Computed values

Q: What does DFT (PBEsol) give for Ge9Si5 [#160]?
A: The S-wave velocity of the polycrystalline material is 3.552 km s⁻¹ and the Debye temperature from elastic constants is 419.2 K.

Task: estimate the r2SCAN meta-GGA result for Pb3Zn3SeTe5 [#156] (under 1.5 GPa).
Answer: D_calc 6.328 g cm⁻³, avg. NN distance r_NN 2.756 angstrom and mean bond length between the Pb site and its 4 nearest neighbours 3.109 angstrom

Q: What does r2SCAN meta-GGA give for Rb3K3OS2 [#42]?
A: The reciprocal of the direction-averaged inverse hole effective mass is 0.964 m₀.

Q: What does PET-MAD-S 1.6 (machine-learned potential) give for RaCd2Sb2 [#164] (under 6 GPa)?
A: The lowest zone-centre optic mode frequency (negative when imaginary) is 44.92 cm-1.

Task: estimate the OFR2 result for YMn2Ga2C [#123] (-3% [100] uniaxial strain) (remark: doubtful: the run may have ended in a false, metastable or unconverged electronic or spin state).
Answer: highest spin magnetic moment among all atomic sites 2.547 μB

Task: estimate the r2SCAN meta-GGA result for PbHgSSe [#156].
Answer: mean atomic volume 29 Å3/atom

Task: estimate the DFT-LDA result for CrGa2S4 [#164] ((0001) biaxial strain, ε_∥ = +1.5%, ε_⊥ = 0).
Answer: magnetic moment per atom 0.5 μB per atom

Q: What does EAM (force field) give for W5Mo4 [I4/mmm] (at 2.5 GPa) (remark: without LO-TO splitting)?
A: The top zone-centre optical mode is 256 cm-1.

Task: estimate the DFT-LDA result for LaY2Si6 [#166].
Answer: density of states within about 0.2 eV of the Fermi energy 0.631 states/eV per atom

Q: What does r2SCAN meta-GGA give for ordered HgS0.5Se0.5 [#156]?
A: The lowest zone-centre optic mode frequency (negative when imaginary) is 19.36 cm-1.

In experiments on SrNbO3 (Pnma), the volume is 13.07 Å³/atom (diffraction).
Q: What does SevenNet-0 (machine-learned potential) give for SrNbO3 [#140]?
A: The mean atomic volume is 14 Å3/atom.

Task: estimate the r2SCAN+SOC result for Sc2Se2Te [#71].
Answer: theoretical bandgap 0.9 eV

Q: What does DFT-LDA give for TiNb5Fe4Pd2 [#139]?
A: The density of states within about 0.4 eV of the Fermi energy is 0.897 states/eV per atom.

Task: estimate the DFT (PBEsol) result for Ta3WN4 [#187].
Answer: density of states within about 0.2 eV of the Fermi energy 0.298 states/eV per atom, arithmetic mean of the Voigt and Reuss shear moduli 223.8 GPa, polycrystalline Young's modulus (Hill) 559.3 GPa, elastic stiffness coefficient c11 665.4 GPa, elastic stiffness coefficient c12 189.0 GPa and elastic stiffness coefficient c13 218.4 GPa

Task: estimate the DFT-LDA result for ordered Ba0.5Ca0.5F [#166] (+1.6% [11-20] uniaxial strain).
Answer: mean atomic volume 24 Å3/atom

Q: What does r2SCAN meta-GGA give for zinc-blende boron monophosphide [#216] (-2% [110] uniaxial strain)?
A: The strain-induced change in total energy is 6.069 meV/atom and the applied uniaxial stress (σ > 0 for tension) is -8.468 GPa.